At the DFT-r2SCAN level, BaSrGe2O6 (space group Fm-3m) shows a lowest optical phonon at the zone centre (negative if imaginary) of 119.4 cm⁻¹.
According to DFT-PBEsol, Hf<sub>3</sub>GeO<sub>8</sub> (space group C2/m, #12) (in the unit cell of Ti<sub>3</sub>GeO<sub>8</sub>) (remark: doubtful: the cells may differ in a second way, such as a distortion that only some of them made, so their differences needn't come from the stated change) has a computed band gap of 3.12 eV.
Measurements on unstrained InSb (zinc blende, F-43m) find a band gap of 0.24 eV. At the DFT-HSE06 level, wurtzite InSb (space group P6<sub>3</sub>mc, #186) (shear strain of +1.5% between the [0001] and [1-100] directions) (remark: doubtful: the gap is so narrow that the bands may be crossed or inverted) shows a computed band gap of 0.11 eV.
At the DFT-HSE06 level, SnMoS<sub>2</sub>Se<sub>2</sub> (space group P3m1, #156) shows a computed band gap of 0.00 eV.
At the DFT-HSE06 level, ordered CdS<sub>0.6</sub>Te<sub>0.4</sub> (space group I-4m2, #119) (uniaxially strained by -1.5% along [001]) shows a mean transverse strain of 0.594 %.
At the DFT-PBEsol level, ZrAu<sub>4</sub>Ag (space group C2/m, #12) shows a computed band gap of 0.00 eV.
At the DFT-PBEsol level, Pb<sub>2</sub>H<sub>2</sub>O<sub>2</sub>ClBr (space group P3m1, #156) shows a lowest optical phonon at the zone centre (negative if imaginary) of 29.50 cm⁻¹, a mean electronic relative permittivity of 4.792, a long-wavelength refractive index (mean over directions) of 2.189 and a birefringence (extraordinary less ordinary index) of 0.097.
According to DFT-PBEsol, CaAgZnSi<sub>2</sub> (space group I-4m2, #119) has an energy of formation of -0.36 eV/atom.